First-principles data

compound & space group & case & functional & average volume per atom [A^3/atom] & experimental value \\
\hline
tetragonal Pt$_{2}$IrCu$_{3}$ & #123 & - & DFT (r2SCAN) & 13 & - \\
trigonal HfPbSe$_{3}$Te & #156 & - & rVV10 & 29 & - \\
cubic CaMgIn$_{2}$ & #225 & - & DFT (LDA) & 23 & - \\
tetragonal BaAgGa$_{6}$ & #123 & - & PET-OMat-S (machine-learned potential) & 22 & - \\
hcp Ba & P63/mmc & started as hcp & OFR2 & 62 & Ba (Im-3m): volume 63.44 Å³/atom (300 K, diffraction) \\
tetragonal Ni$_{2}$CuZn$_{4}$ & #139 & - & DFT-PBEsol & 13 & - \\
tetragonal Rh$_{3}$Ga$_{2}$Al & #123 & - & DFT (r2SCAN) & 13 & - \\
trigonal Ta$_{2}$TiCo$_{9}$ & #164 & -3% biaxial strain in the (0001) plane & r2SCAN+SOC & 11 & - \\
orthorhombic iron monoboride & #63 & - & PET-OMat-S (machine-learned potential) & 8 & FeB (Pnma): volume 8.23 Å³/atom (300 K, diffraction) \\
orthorhombic MoW$_{2}$N$_{6}$ & #21 & at 0.5 GPa & DFT (r2SCAN) & 21 & - \\
orthorhombic Hf$_{2}$V$_{2}$CN$_{3}$ & #65 & - & DFT (LDA) & 10 & - \\
rhombohedral ordered Cs$_{0.5}$K$_{1.5}$Pb$_{2}$O$_{3}$ & #146 & - & MACE-MPA-0 (machine-learned potential) & 25 & - \\
cubic Nb$_{3}$Au & #223 & +1% biaxial strain in the (110) plane & r2SCAN+SOC & 18 & unstrained Nb3Au (Pm-3n): volume 17.56 Å³/atom (diffraction) \\
monoclinic ordered Au$_{2}$Sn$_{0.5}$Si$_{0.5}$Bi$_{2}$ & #6 & +0.75% biaxial strain in the (001) plane & DFT (r2SCAN) & 26 & - \\
monoclinic Al$_{2}$BiAsTe$_{4}$ & #10 & - & DFT (LDA) & 26 & - \\
N4I3BrCl4 & P-1 & - & HSE06+D3(BJ) & 30 & - \\
CdMoN2 & P63/mmc & - & DFT-PBEsol & 11 & - \\
tetragonal Ir$_{3}$Cu & #123 & - & SevenNet-0 (machine-learned potential) & 14 & - \\
orthorhombic RbAgH$_{2}$I$_{4}$ & #23 & - & r2SCAN+D4 & 34 & - \\
CdAs2 & I4122 & -0.75% uniaxial strain along [110] & DFT (LDA) & 24 & - \\
trigonal Co$_{2}$Al$_{2}$Ge & #164 & - & SevenNet-0 (machine-learned potential) & 13 & - \\
orthorhombic Nb$_{5}$Cu & #65 & - & DFT (r2SCAN) & 17 & - \\
orthorhombic SrCa$_{2}$Zn$_{2}$ & #65 & - & SOGGA & 30 & - \\
tetragonal CaGe$_{2}$Zn$_{2}$ & #139 & - & vdW-DF2 & 22 & volume 19.23 Å³/atom (diffraction) \\
cubic CaCu$_{4}$In & #216 & +1.5% uniaxial strain along [001] & BLYP & 17 & - \\
rhombohedral Al$_{3}$B$_{2}$P$_{4}$Sb & #160 & - & DFT (r2SCAN) & 18 & - \\
trigonal ordered W$_{0.75}$Mo$_{0.25}$S$_{0.5}$Se$_{1.5}$ & #156 & +0.75% biaxial strain in the (0001) plane & HSE06+D3(BJ) & 19 & - \\
orthorhombic Ti$_{2}$PtAl$_{3}$ & #65 & - & vdW-DF3-opt1 & 15 & - \\
Pt4AsP6N & P1 & - & DFT (r2SCAN) & 15 & - \\
SbAl3BAs5 & R3m & - & DFT-PBEsol & 22 & - \\
KAuCl2 & P63/mmc & - & MS0 & 38 & - \\
tetragonal LiZrIn$_{6}$ & #123 & - & DFT (r2SCAN) & 22 & - \\